Q: What does PET-MAD-S 1.6 (machine-learned potential) give for BaSnTe$_2$ (space group R-3m)?
A: The G$_H$ is 20.23 GPa, the aggregate Young's modulus Y (VRH) is 50.86 GPa, the elastic stiffness coefficient c$_{11}$ is 58.31 GPa, the elastic stiffness coefficient c$_{12}$ is 16.30 GPa, the elastic stiffness coefficient c$_{13}$ is 27.64 GPa and the elastic stiffness coefficient c$_{33}$ is 55.02 GPa.

Q: What does DFT (PBEsol) give for Ti$_3$RuRh$_2$ (space group P4/mmm)?
A: The softest optical mode frequency at q = 0 (negative if unstable) is 98.72 cm-1.

Task: estimate the DFT (PBEsol) result for Ba$_3$SrAu$_2$O$_4$Cl$_2$ (space group Cm).
Answer: calculated lowest direct bandgap 2.250 eV

Q: What does DFT (PBEsol) give for β-lead dioxide (space group P4$_2$/mnm) ((100) in-plane biaxial strain of +2.4%, no out-of-plane cell relaxation) (remark: without LO-TO splitting)?
A: The highest optical phonon frequency at Γ is 562 cm-1.
Experiment gives unstrained PbO2 (P42/mnm) a highest zone-centre phonon of 653 cm⁻¹ (Raman).